crystal & symmetry & experiment & method & result \\
\hline
CrVO4-type InPO₄ & - & density = 4.9 g/cm³, a = 5.308, b = 7.851, c = 6.767 Å (diffraction, on the paper's own axes) & r²SCAN & calculated density 4.745 g cm⁻³; average nearest-neighbor distance ⟨d_NN⟩ 1.628 Å; a-axis lattice constant 6.588 Å; lattice constant b 6.952 Å; c 6.412 Å; mean distance d_avg of the 8 nearest atoms from the In site 2.419 Å \\
MgCuInTeS₂ & Cm, #8 & - & r²SCAN & calculated density 4.423 g cm⁻³; average nearest-neighbor distance ⟨d_NN⟩ 2.414 Å; a-axis lattice constant 13.56 Å; lattice constant b 4.132 Å; c 5.838 Å; angle between the a and c axes of the conventional cell 115.1 degrees \\